{"compound": "rhombohedral bismuth", "system": "(10-11) surface, 7.6 Å slab", "method": "PBEsol", "remark": "doubtful", "work function [eV]": 4.10, "observed": "Bi (R-3m): work function = 4.4 eV (average of many determinations)"}
{"compound": "lithium tantalum niobium oxide Li2TaNbO6", "space_group": "R3", "method": "PBE", "bulk modulus [GPa]": 111}
{"compound": "MgCdTe2", "space_group": "P3m1", "system": "(11-20) surface, 9.1 Å film", "method": "HSE06@PBE", "electron affinity [eV]": 3.17}
{"compound": "C1b MnNiSb", "method": "PBEsol", "density of states within about 0.2 eV of the Fermi level [states/eV per atom]": 0.244, "mean Fermi velocity [10⁵ m/s]": 8.069, "largest spin moment on one atom [μB]": 3.616, "observed": "ordered moment = 3.85 μB (half-Heusler, for Mn, spin moment only, XMCD sum rules)"}
{"compound": "cadmium selenide", "system": "(110) slab, about 8 Å thick, with tellurium in place of the outermost selenium", "method": "PBE", "remark": "doubtful", "density of states within about 0.2 eV of the Fermi level [states/eV per atom]": 0.251}
{"compound": "CdZnTe2", "space_group": "P-4m2", "system": "neutral Cd vacancy, 32-atom cell", "method": "PBE", "remark": "doubtful: the moment doesn't fit the electron count, so bands are partly filled on this k-mesh", "net spin moment of the cell [μB]": 0.722, "largest spin moment on one atom [μB]": 0.096}
{"compound": "CoRu", "space_group": "Cmcm", "method": "MACE-MPA-0 (machine-learned potential)", "volume [Å³ per atom]": 12.4}
{"compound": "rhombohedral tungsten disulphide", "system": "two-dimensional crystal, 2 monolayers", "method": "PBE+D3(BJ)", "remark": "doubtful", "ionization energy [eV]": 5.19, "observed": "WS2 (R3m): ionisation energy = 5.74 eV (film, 1 layer)"}
{"compound": "FeSeTe", "space_group": "Pmn21", "system": "(100) surface, 3.7 Å slab", "method": "PBE", "remark": "doubtful", "work function [eV]": 4.68}
{"compound": "Al4P3As", "space_group": "R3m", "method": "PBE+D3", "calculated band gap [eV]": 1.39}
{"compound": "cryolite-type Cl6Na3Sc", "system": "(010) surface, 10.8 Å slab", "method": "PBE", "ionization energy [eV]": 7.06}
{"compound": "In2AlAs2Sb", "space_group": "Imm2", "method": "PBE", "lowest optical phonon at the zone centre (negative if imaginary) [cm⁻¹]": 43.64}
{"compound": "Ba3CdF8", "space_group": "Pm", "system": "neutral Ba vacancy (site 1 of 3), 24-atom cell", "method": "PW91", "net spin moment of the cell [μB]": 2, "largest spin moment on one atom [μB]": 0.300}
{"compound": "FeSb2", "system": "(010) film, about 13 Å thick", "method": "PBE", "lattice constant a [Å]": 3.313, "lattice constant b [Å]": 5.752, "mean distance to the nearest neighbour [Å]": 2.564, "height between the outermost atoms [Å]": 11.83}
{"compound": "3C-SiC", "space_group": "F-43m", "system": "B substituting for Si, 1 in 16", "method": "PBE", "substitution energy [eV]": 2.29}
{"compound": "K3SbSe4", "space_group": "R3c", "system": "Sn substituting for Sb, 1 in 4", "method": "PBE", "remark": "doubtful: the moment doesn't fit the electron count, so bands are partly filled on this k-mesh", "net spin moment of the cell [μB]": 0.783, "largest spin moment on one atom [μB]": 0.088}
{"compound": "monoclinic zirconium oxide", "space_group": "P21/c", "system": "(001) surface, 8.0 Å slab", "method": "rigid-ion Morse (force field)", "surface energy [J/m²]": 2.51, "observed": "ZrO2 (monoclinic, P21/c): mean surface energy = 1.9 J/m² (surface enthalpy, derived from calorimetric data)"}
{"compound": "BaSr3Zr4O12", "space_group": "Im-3m", "method": "PBE0+D3(BJ)", "remark": "doubtful: it includes the strain energy of another functional's geometry", "energy of mixing from BaZrO3 and SrZrO3 in the Pm-3m structure [meV/atom]": 0.747}
{"compound": "ordered In0.5Ga0.5N", "space_group": "R3m", "system": "zinc at the indium position, 1 of 7 replaced", "method": "PBEsol", "calculated widest gap near the Fermi level [eV]": 0.288, "calculated gap between filled and empty levels [eV]": 0.000, "observed": "In0.5Ga0.5N (alloy, wurtzite, P63mc): band gap = 1.75 eV (film, 295 K, optical absorption)"}
{"compound": "indium gallium aluminum phosphide In2Ga2AlP5", "space_group": "R3m", "system": "(11-20) surface, 7.9 Å slab", "method": "PBEsol", "surface energy [J/m²]": 0.75}
{"compound": "titanium mononitride", "system": "(001) surface, 4.2 Å slab", "method": "PBE", "density of states within about 0.2 eV of the Fermi level [states/eV per atom]": 0.551}
{"compound": "BiSbTe3", "space_group": "R3m", "system": "two-dimensional crystal, 3 monolayers", "method": "PBE+D3(BJ)", "cleavage energy [J/m²]": 0.47}
{"compound": "tantalum molybdenum nitride TaMoN2", "space_group": "P-3m1", "system": "(10-10) surface, 10.0 Å slab", "method": "rev-vdW-DF2", "density of states within about 0.2 eV of the Fermi level [states/eV per atom]": 0.415}
{"compound": "Ga8PAs7", "space_group": "Cm", "method": "PBE", "volume [Å³ per atom]": 23.4}
{"compound": "VMnB8", "space_group": "P2/m", "system": "(110) surface, 7.4 Å film", "method": "PBE", "remark": "doubtful", "density of states within about 0.2 eV of the Fermi level [states/eV per atom]": 0.312}
{"compound": "CsO2Sb", "space_group": "C2/c", "system": "(001) surface, 7.1 Å slab", "method": "PBEsol", "surface energy [J/m²]": 0.28}
{"compound": "ScGeBiTe4", "system": "sheet", "method": "LAK", "remark": "doubtful", "ionization energy [eV]": 5.91}
{"compound": "Sb2Se2Te", "space_group": "R3m", "system": "sheet, 1 layer", "method": "LDA", "remark": "doubtful", "ionization energy [eV]": 5.69}
{"compound": "platinum nickel silicide PtNiSi", "space_group": "F-43m", "system": "(110) surface, 3.9 Å slab", "method": "LDA", "density of states within about 0.2 eV of the Fermi level [states/eV per atom]": 0.559}
{"compound": "SnGe9", "space_group": "Cm", "system": "neutral Ge vacancy (site 5 of 9), 30-atom cell", "method": "GFN1-xTB (tight binding)", "density of states within about 0.4 eV of the Fermi level [states/eV per atom]": 0.279}
{"compound": "strontium sulfite", "space_group": "P21/m", "system": "(010) surface, 10.5 Å slab", "method": "r²SCAN", "surface energy [J/m²]": 0.65}
{"compound": "cubic cadmium(II) fluoride", "system": "(110) surface, 3.8 Å slab", "method": "PET-MAD-S 1.6 (machine-learned potential)", "surface energy [J/m²]": 0.60}